1. MnNaO₄Sc [#74]: r²SCAN net magnetic moment 0.43 μB per atom
2. CCr₂Li₂S [#99]: PW91 net magnetic moment 0.14 μB per atom
3. Co₃LiO₆ [#12]: r²SCAN net magnetic moment 0.20 μB per atom
4. CaCrF₆Li [#163], +6.75% shear strain between [1-100] and [0001]: HSE net magnetic moment 0.33 μB per atom
5. VF2 [P42/mnm], -0.5% biaxial strain in the (001) plane: PBE+U net magnetic moment 1.00 μB per atom
6. CoF₆FeNa₂ [#12]: r²SCAN net magnetic moment 0.70 μB per atom
7. GdO₄V [#141], +1% biaxial strain in the (110) plane: LAK net magnetic moment 1.17 μB per atom
8. CdI2-type Br₂Fe: PW91 net magnetic moment 1.33 μB per atom [experiment: saturation moment per atom = 1.416 μB (in a saturating field, 4.2 K, magnetization above the metamagnetic transition at 3.15 T)]
9. β-Mn₂O₇V₂ [#12], -1.2% uniaxial strain along [010]: SCAN net magnetic moment 0.91 μB per atom
10. AgCoCu [#44]: GGA-PBEsol net magnetic moment 0.53 μB per atom
11. Ag₃Mn₄O₈ [#59]: PBE+U net magnetic moment 1.00 μB per atom
12. FeNaO₂ [#166], -0.8% uniaxial strain along [0001]: DFT-LDA net magnetic moment 0.25 μB per atom
13. Hf₂MoTi [#225]: WC net magnetic moment 0.41 μB per atom
14. CeGd₃O₄ [#38], at 15 GPa: HSE net magnetic moment 3.23 μB per atom
15. Ge₆Mn₆Y [#191]: GGA-PBE net magnetic moment 0.00 μB per atom
16. AsCr₄LiO₈ [#119]: vdW-DF net magnetic moment 0.00 μB per atom